{"formula": "Cd3SeTe2", "sg": "P3m1", "case": "at 1.5 GPa", "xc": "DFT-LDA", "lattice constant a [Å]": 4.410, "lattice constant c [Å]": 10.78, "density [g/cm³]": 6.141, "mean distance to the nearest neighbour [Å]": 2.670, "shortest distance from Te to its first shell of neighbours [Å]": 2.732, "longest distance from Te to its first shell of neighbours [Å]": 2.757}
{"formula": "Au4In7Bi", "sg": "Amm2", "case": "+2.4% biaxial strain in the (100) plane, other dimensions held", "xc": "DFT (PBEsol)", "density of states within about 0.4 eV of the Fermi level [states/eV per atom]": 0.375}
{"formula": "full-Heusler MnFe2Si", "xc": "MACE-MPA-0 (machine-learned potential)", "volume [Å³/atom]": 10.9, "experiment": "volume = 10.92 Å³/atom (diffraction)"}
{"formula": "ScSn3Si4", "sg": "Pm-3m, cubic", "case": "+1.5% biaxial strain parallel to (001)", "xc": "DFT (PBE)", "density of states within about 0.2 eV of the Fermi level [states/eV per atom]": 0.616, "energy relative to the unstrained cell [meV/atom]": 4.107, "mean in-plane stress, positive in tension [GPa]": 2.084}
{"formula": "hexagonal close-packed ruthenium metal", "case": "pressure: 4 GPa", "xc": "PET-MAD-S 1.6 (machine-learned potential)", "volume [Å³/atom]": 13.3, "experiment": "Ru (P63/mmc) at ambient pressure: volume = 13.57 Å³/atom (diffraction)"}
{"formula": "LiCu3Mn2F12", "sg": "Cmmm", "xc": "PBE+U", "volume [Å³/atom]": 12.0}
{"formula": "BaSrHfTiO6", "sg": "Pmm2, orthorhombic", "case": "-4.5% biaxial strain parallel to (001)", "xc": "GLLB-SC", "calculated band gap [eV]": 5.27}
{"formula": "CuAlCr4S8", "sg": "F-43m, cubic", "case": "pressure: 12 GPa", "xc": "TASK", "largest spin moment on one atom [μB]": 2.972, "experiment": "CuAlCr4S8 (F-43m) at ambient pressure: ordered moment = 2.2 μB (for Cr, 2 K, powder neutron diffraction)"}
{"formula": "cadmium metaarsenate", "sg": "P-31m, trigonal", "case": "(0001) plane strained biaxially by +1.5%, remaining dimensions unchanged", "xc": "DFT-LDA", "energy relative to the unstrained cell [meV/atom]": 7.014, "mean in-plane stress, positive in tension [GPa]": 6.647}
{"formula": "TaNb2VC3", "sg": "R3m", "xc": "DFT (PBE)", "formation energy [eV/atom]": -0.59}
{"formula": "InGaAlP3", "sg": "P3m1", "xc": "PET-OMat-S (machine-learned potential)", "lowest optical phonon at the zone centre (negative if imaginary) [cm⁻¹]": 58.48}
{"formula": "aluminium tantalate", "sg": "C2/m, monoclinic", "case": "P-1 configuration, 65% heteroatomic pairs", "xc": "DFT (PBE)", "formation energy [eV/atom]": -2.88}
{"formula": "AlBCTe", "sg": "P3m1, trigonal", "xc": "rev-vdW-DF2", "formation energy [eV/atom]": 0.48}
{"formula": "GeSi6C7", "sg": "R3m, rhombohedral", "case": "pressure: 3 GPa", "xc": "rev-vdW-DF2", "change in volume [%]": -2.765}
{"formula": "MgCdCu4Si2Se8", "sg": "Pm, monoclinic", "case": "+1% biaxial strain parallel to (001)", "xc": "DFT (PBE)", "hole mass (harmonic mean over directions) [m_e]": 0.340}
{"formula": "hafnium orthosilicate", "sg": "P-6m2, hexagonal", "case": "-1.5% biaxial strain parallel to (0001)", "xc": "DFT (PBEsol)", "lattice constant a [Å]": 5.724, "lattice constant c [Å]": 9.586, "density [g/cm³]": 3.304, "mean distance to the nearest neighbour [Å]": 1.693, "shortest distance from Hf to its first shell of neighbours [Å]": 1.912, "longest distance from Hf to its first shell of neighbours [Å]": 1.937, "experiment": "unstrained HfSiO4 (phase not stated): density = 6.97 g/cm³"}
{"formula": "RuNbO4", "sg": "Cmmm, orthorhombic", "case": "-1.2% biaxial strain parallel to (001)", "xc": "DFT (PBE)", "magnetic moment [μB/atom]": 0.14}
{"formula": "tantalum(IV) sulfide", "case": "2D sheet, +1% in-plane biaxial strain", "xc": "DFT (PBE)", "density of states within about 0.2 eV of the Fermi level [states/eV per atom]": 0.540, "energy relative to the unstrained cell [meV/atom]": 2.238, "mean in-plane stress, positive in tension [N/m]": 1.114}
{"formula": "CdZnSSe", "sg": "P3m1, trigonal", "case": "+1.12% shear, axes [0001] and [11-20]", "xc": "HSE06@PBE", "calculated band gap [eV]": 1.42, "experiment": "Cd0.5Zn0.5S0.5Se0.5 (wurtzite, P63mc): band gap = 2.45 eV (film, 300 K, optical transmission)"}
{"formula": "Cd4MnSe5", "sg": "R3m", "xc": "DFT (PBEsol)", "remark": "doubtful: the average over energy may be far from the value at the Fermi level itself, and can even change the other way", "density of states within about 0.2 eV of the Fermi level [states/eV per atom]": 0.011}
{"formula": "TaMoCSi", "sg": "R3m, rhombohedral", "case": "-0.8% biaxial strain parallel to (0001)", "xc": "MS2", "calculated band gap [eV]": 0.00}
{"formula": "TiAuCu2", "sg": "P4/mmm, tetragonal", "case": "-2% biaxial strain parallel to (001)", "xc": "DFT (PBEsol)", "volume [Å³/atom]": 13.9}
{"formula": "titanium monosilicide", "sg": "Cmmm, orthorhombic", "case": "-0.8% [001] uniaxial strain", "xc": "DFT (PBEsol)", "longest distance from Si to its first shell of neighbours [Å]": 2.795, "mean transverse strain [%]": 0.321}
{"formula": "GaAlSe3", "sg": "C2/m", "case": "-1% biaxial strain in the (001) plane", "xc": "DFT (PBE)", "remark": "doubtful: the gap is so narrow that the bands may be inverted", "electron effective mass [m_e]": 0.07}